1. tetragonal Bi₄O₈TeY₂ [P4/mmm], temperature: 300: DFT-r2SCAN lattice thermal conductivity κ_L in the c direction at 300 K from the phonon BTE with the r2SCAN functional 0.76 W/m-K
2. tetragonal ordered Ge₀.₇₅Si₀.₂₅ [P4̄m2], temperature: 300: DFT-r2SCAN lattice thermal conductivity κ_L in the c direction at 300 K from the phonon BTE with the r2SCAN functional 48.98 W/m-K, κ_L(isotopically pure)/κ_L(natural) − 1 (r2SCAN, 300 K) 16.7 %
3. tetragonal As₂K₂Mg₄Si [I4/mmm], temperature: 300: DFT-r2SCAN lattice thermal conductivity κ_L in the c direction at 300 K from the phonon BTE with the r2SCAN functional 1.53 W/m-K
4. tetragonal BeSb₂Si [I4̄2d], temperature: 300: r2SCAN+rVV10 lattice thermal conductivity κ_L in the c direction at 300 K from the phonon BTE with the r2SCAN functional 76.85 W/m-K, Δκ_L/κ_L from natural to isotopically pure composition (r2SCAN+vdW, 300 K) 11.6 %
5. MgO [Fm-3m], temperature: 300: r2SCAN+rVV10 lattice thermal conductivity κ_L in the c direction at 300 K from the phonon BTE with the r2SCAN functional 62.54 W/m-K [expt.: thermal conductivity = 60 W/(m K) (295 K)]
6. NaPb4LaSe6 [I41/amd], temperature: 300: DFT-r2SCAN lattice thermal conductivity κ_L in the c direction at 300 K from the phonon BTE with the r2SCAN functional 0.89 W/m-K
7. ZnGa2SnN4 [P-42m], temperature: 300: DFT-r2SCAN lattice thermal conductivity κ_L in the c direction at 300 K from the phonon BTE with the r2SCAN functional 75.01 W/m-K
8. cubic Ga₄Rb₄Sb₁₂SnZn₆ [I4̄3m], temperature: 300: DFT-r2SCAN lattice thermal conductivity κ_L in the c direction at 300 K from the phonon BTE with the r2SCAN functional 2.12 W/m-K
9. tetragonal ordered Cd₀.₅Zn₀.₅O [P4̄m2], temperature: 300: DFT-r2SCAN lattice thermal conductivity κ_L in the c direction at 300 K from the phonon BTE with the r2SCAN functional 11.67 W/m-K, κ_L(isotopically pure)/κ_L(natural) − 1 (r2SCAN, 300 K) 5.6 %
10. LaScP2O2N4 [C2/c], temperature: 300: DFT-r2SCAN lattice thermal conductivity κ_L in the c direction at 300 K from the phonon BTE with the r2SCAN functional 12.34 W/m-K
11. rhombohedral Fe₃IrLaSb₁₂ [R3̄], temperature: 300: DFT-r2SCAN lattice thermal conductivity κ_L in the c direction at 300 K from the phonon BTE with the r2SCAN functional 3.36 W/m-K
12. tetragonal AlGaGeN₄Zn [I4̄], temperature: 300: DFT-r2SCAN lattice thermal conductivity κ_L in the c direction at 300 K from the phonon BTE with the r2SCAN functional 74.73 W/m-K
13. Be2SiO4 [R-3], temperature: 300: DFT-r2SCAN lattice thermal conductivity κ_L in the c direction at 300 K from the phonon BTE with the r2SCAN functional 85.17 W/m-K, r2SCAN lattice thermal conductivity to linear CTE ratio κ_L/α at 300 K 20.45 MW/m
14. trigonal HgSe₄ [P3₁21], temperature: 300: r2SCAN+rVV10 lattice thermal conductivity κ_L in the c direction at 300 K from the phonon BTE with the r2SCAN functional 0.86 W/m-K
15. double perovskite strontium aluminum niobate, temperature: 300, grain: 20: DFT-r2SCAN lattice thermal conductivity κ_L in the c direction at 300 K from the phonon BTE with the r2SCAN functional 8.89 W/m-K
16. cubic Ag₃TaTe₄ [P4̄3m], temperature: 300: r2SCAN+rVV10 lattice thermal conductivity κ_L in the c direction at 300 K from the phonon BTE with the r2SCAN functional 2.17 W/m-K
17. triclinic O₁₂Y₄Zr₃ [P1̄], temperature: 300: DFT-r2SCAN lattice thermal conductivity κ_L in the c direction at 300 K from the phonon BTE with the r2SCAN functional 5.37 W/m-K
18. orthorhombic Al₂Sb₆Sr₅ [Pbam], temperature: 300: r2SCAN+rVV10 lattice thermal conductivity κ_L in the c direction at 300 K from the phonon BTE with the r2SCAN functional 2.54 W/m-K [expt.: Al2Sb6Sr5 (Pnma): thermal conductivity = 0.882 W/(m K) (polycrystal, 317 K, less the electrons' part)]
19. tetragonal BeMgS₂ [I4̄2d], temperature: 300: DFT-r2SCAN lattice thermal conductivity κ_L in the c direction at 300 K from the phonon BTE with the r2SCAN functional 21.45 W/m-K
20. tetragonal Be₃P₂Se₂Si [P4̄m2], temperature: 300, grain: 20: DFT-r2SCAN lattice thermal conductivity κ_L in the c direction at 300 K from the phonon BTE with the r2SCAN functional 42.20 W/m-K
21. NaNbO2 [P63/mmc], temperature: 300: DFT-r2SCAN lattice thermal conductivity κ_L in the c direction at 300 K from the phonon BTE with the r2SCAN functional 8.78 W/m-K
22. rhombohedral ordered In₀.₅Ga₀.₅Te₀.₅Se₀.₅ [R3m], temperature: 300: r2SCAN+rVV10 lattice thermal conductivity κ_L in the c direction at 300 K from the phonon BTE with the r2SCAN functional 1.51 W/m-K
23. Zn3NF3 [Pm-3m], temperature: 300: DFT-r2SCAN lattice thermal conductivity κ_L in the c direction at 300 K from the phonon BTE with the r2SCAN functional 5.76 W/m-K
24. orthorhombic MgO₃Zn₂ [Imm2], temperature: 300: DFT-r2SCAN lattice thermal conductivity κ_L in the c direction at 300 K from the phonon BTE with the r2SCAN functional 33.26 W/m-K
25. trigonal CaCd₂Sb₂ [P3̄m1], temperature: 300: r2SCAN+rVV10 lattice thermal conductivity κ_L in the c direction at 300 K from the phonon BTE with the r2SCAN functional 1.80 W/m-K [expt.: thermal conductivity = 1.06 W/(m K) (295 K, less the electrons' part, measured total less a negligible Wiedemann-Franz part)]
26. orthorhombic BBe₂CuS₄ [Pmn2₁], temperature: 300: DFT-r2SCAN lattice thermal conductivity κ_L in the c direction at 300 K from the phonon BTE with the r2SCAN functional 19.55 W/m-K
27. ZnBeS2 [I-42d], temperature: 300: r2SCAN+rVV10 lattice thermal conductivity κ_L in the c direction at 300 K from the phonon BTE with the r2SCAN functional 22.04 W/m-K
28. cubic ordered Sn₀.₅Si₀.₅ [F4̄3m], temperature: 300: DFT-r2SCAN lattice thermal conductivity κ_L in the c direction at 300 K from the phonon BTE with the r2SCAN functional 81.52 W/m-K, κ_L(isotopically pure)/κ_L(natural) − 1 (r2SCAN, 300 K) 30.1 %
29. 3R-MoS2 [R3m], temperature: 300: r2SCAN+rVV10 lattice thermal conductivity κ_L in the c direction at 300 K from the phonon BTE with the r2SCAN functional 3.23 W/m-K, Δκ_L/κ_L from natural to isotopically pure composition (r2SCAN+vdW, 300 K) 18.2 % [expt.: MoS2 (P63/mmc): thermal conductivity = 4.75 W/(m K) (along c, 295 K, time-domain thermoreflectance)]
30. rhombohedral AsAu₃Bi₃La₃ [R3c], temperature: 300: DFT-r2SCAN lattice thermal conductivity κ_L in the c direction at 300 K from the phonon BTE with the r2SCAN functional 1.14 W/m-K
31. antiferroelectric orthorhombic lead hafnium oxide, temperature: 300: DFT-r2SCAN lattice thermal conductivity κ_L in the c direction at 300 K from the phonon BTE with the r2SCAN functional 1.16 W/m-K
32. zircon thorium orthogermanate, temperature: 300: DFT-r2SCAN lattice thermal conductivity κ_L in the c direction at 300 K from the phonon BTE with the r2SCAN functional 12.18 W/m-K